PBE predicts that NbScO4 [P-4m2] (external pressure of 8 GPa) has a length of lattice vector a of 3.480 Å, a c-axis length of 5.141 Å, a density ρ of 5.384 g/cc, an average nearest-neighbor distance ⟨dNN⟩ of 2.007 Å, a shortest bond length from O to its first coordination sphere of 1.971 Å and a distance from oxygen to the furthest atom in its first coordination sphere of 2.043 Å.

PET-OMat-S (machine-learned potential) gives In12CuAg2Au [Pmm2] (ε_biax = +1.6% in the (100) plane, all other strains zero) an energy difference ΔE with respect to the unstrained lattice of 2.939 meV atom⁻¹ and a ⟨σ∥⟩ (tension positive) of 1.107 GPa.

AM05 predicts that rock-salt AgBr (ε_biax = +1% in the (111) plane, all other strains zero) (remark: without LO-TO splitting) has a top zone-centre optical mode of 78 1/cm. In the lab, unstrained AgBr (Fm-3m) shows a highest zone-centre phonon of 79 cm⁻¹ (290 K, far-infrared reflection).

GFN1-xTB (tight binding) predicts that SnSi3 [P-4m2] has a cell volume per atom of 24 Å3/atom.

PBE gives FeRuAl2O6 [C2/m] a magnetic moment per atom of 0.3 Bohr magnetons per atom.

PET-OMat-S+D3(BJ) (machine-learned potential) predicts that rutile GeO2 [P42/mnm] (+1.6% biaxial strain in the (001) plane, other dimensions held) has an energy difference ΔE with respect to the unstrained lattice of 6.191 meV atom⁻¹ and a ⟨σ∥⟩ (tension positive) of 6.069 GPa.

LDA (VWN) gives ScGe2SbTe5 [P3m1] (remark: doubtful) an electron effective mass of 0.26 mₑ.

rigid-ion Morse (force field) gives Mg4GeSiO8 [P3m1] a bulk modulus of 110 GPa.

r2SCAN gives θ-Al2Cu [I4/mcm] (remark: doubtful: it includes the strain energy of another functional's geometry) a ΔHf of -0.2 eV/atom. Experiment gives it a formation enthalpy of -40.2 kJ/mol (θ).

rev-vdW-DF2 gives WO2 [Fm-3m] a bulk modulus of 309 GPa.

rVV10 predicts that GeS [P6_3/mmc] has a calculated energy gap of 0.0 eV. When GeS (orthorhombic) is measured, the band gap is 1.6 eV (indirect).

LDA gives Hg7CdS6Te2 [P3m1] (remark: doubtful: it includes the strain energy of another functional's geometry) a ΔHf of -0.3 eV/atom.

revPBE gives NbHfPb2O6 [P4mm] (external pressure of 9 GPa) a calculated energy gap of 0.0 eV.

revPBE predicts that Sn4Pt [Ccce] ((001) plane strained biaxially by -1%) has an electronic density of states near the Fermi level (within about 0.2 eV) of 0.339 states/eV per atom, an energy difference ΔE with respect to the unstrained lattice of 1.402 meV atom⁻¹ and a ⟨σ∥⟩ (tension positive) of -1.021 GPa.

PET-OMat-S (machine-learned potential) gives Zn2SSe [P3m1] a cell volume per atom of 22 Å3/atom.

PET-OMat-S (machine-learned potential) gives MoNbO5 [Amm2] ((010) plane strained biaxially by +2%) a cell volume per atom of 14 Å3/atom.

MACE-MPA-0 (machine-learned potential) predicts that CuCo3WTa [R3m] ((0001) plane strained biaxially by -0.5%) has a cell volume per atom of 13 Å3/atom.

SevenNet-0 (machine-learned potential) predicts that NaInO [P4/mmm] has an isotropic shear modulus μ (Hill approximation) of 25.89 GPa, a VRH-averaged elastic modulus E of 64.71 GPa and an ω_max(Γ) of the simulation cell of 255.8 1/cm.

PBE gives Be3HgS3Se [P3m1] a calculated energy gap of 0.2 eV.

PBE predicts that beta-Co has an electronic density of states near the Fermi level (within about 0.2 eV) of 1.192 states/eV per atom, a Fermi-surface average of vF of 3.673 10⁵ m/s, a spin polarisation of the electronic states near the Fermi level of -74.48 %, an isotropic shear modulus μ (Hill approximation) of 101.0 GPa, a VRH-averaged elastic modulus E of 261.8 GPa and an elastic constant C11 of 291.8 GPa. In experiments on it, the Young's modulus is 199.7 GPa (β (fcc), 298 K) and the C11 is 225 GPa (298 K). In experiments on Co (P63/mmc), the shear modulus is 78.5 GPa (298 K).

optB88-vdW predicts that TaAs [P-6m2] ((0001) plane strained biaxially by +3%) has a cell volume per atom of 18 Å3/atom.

LDA predicts that zinc-blende SiGe ((001) plane strained biaxially by +0.5%) has an energy difference ΔE with respect to the unstrained lattice of 0.513 meV atom⁻¹ and a ⟨σ∥⟩ (tension positive) of 0.777 GPa.

LDA gives MnFe5Se6 [P-3m1] a length of lattice vector a of 3.484 Å, a c-axis length of 15.52 Å, a density ρ of 8.225 g/cc, an average nearest-neighbor distance ⟨dNN⟩ of 2.382 Å, a shortest bond length from Se to its first coordination sphere of 2.369 Å and a distance from selenium to the furthest atom in its first coordination sphere of 2.471 Å.

PBE gives Cu4MgS5 [R3m] a ΔHf of -0.4 eV/atom.

PBE+D3 gives AlLuLa2O6 [C2/m] (uniaxial strain ε = +1.6% along [001]) a mh* (harmonic average over directions) of 1.365 mₑ, an energy difference ΔE with respect to the unstrained lattice of 2.708 meV atom⁻¹ and a σ_uniaxial (tensile > 0) of 4.123 GPa.

SevenNet-l3i5 (machine-learned potential) predicts that RuSnSr2O6 [I4/m] has a cell volume per atom of 13 Å3/atom.

r2SCAN predicts that RhPt [R-3m] (+1.6% biaxial strain in the (0001) plane) has an electronic density of states near the Fermi level (within about 0.2 eV) of 1.628 states/eV per atom, a Fermi-surface average of vF of 4.384 10⁵ m/s and a ⟨σ∥⟩ (tension positive) of 6.771 GPa.

PBE gives Ta2O4Se [C2/m] (at 6 GPa) an electronic density of states near the Fermi level (within about 0.2 eV) of 0.220 states/eV per atom.

PBE predicts that CuFeMnO4 [Imma] has a ΔHf of -1.3 eV/atom.

PBEsol+D3(BJ) predicts that InGaSe2 [P3m1] (-3% uniaxial strain along [11-20]) has a mh* (harmonic average over directions) of 0.264 mₑ, an energy difference ΔE with respect to the unstrained lattice of 5.152 meV atom⁻¹ and a σ_uniaxial (tensile > 0) of -2.268 GPa.

RPBE+D3 gives AsSe [P-3m1] (remark: doubtful: it includes the strain energy of another functional's geometry) a ΔHf of -0.1 eV/atom. As measured, As4Se4 (monoclinic, P21/c) has a formation enthalpy of -154 kJ/mol (298.15 K).

PBEsol gives TaLi2SbO6 [R-3] an electron effective mass of 0.64 mₑ.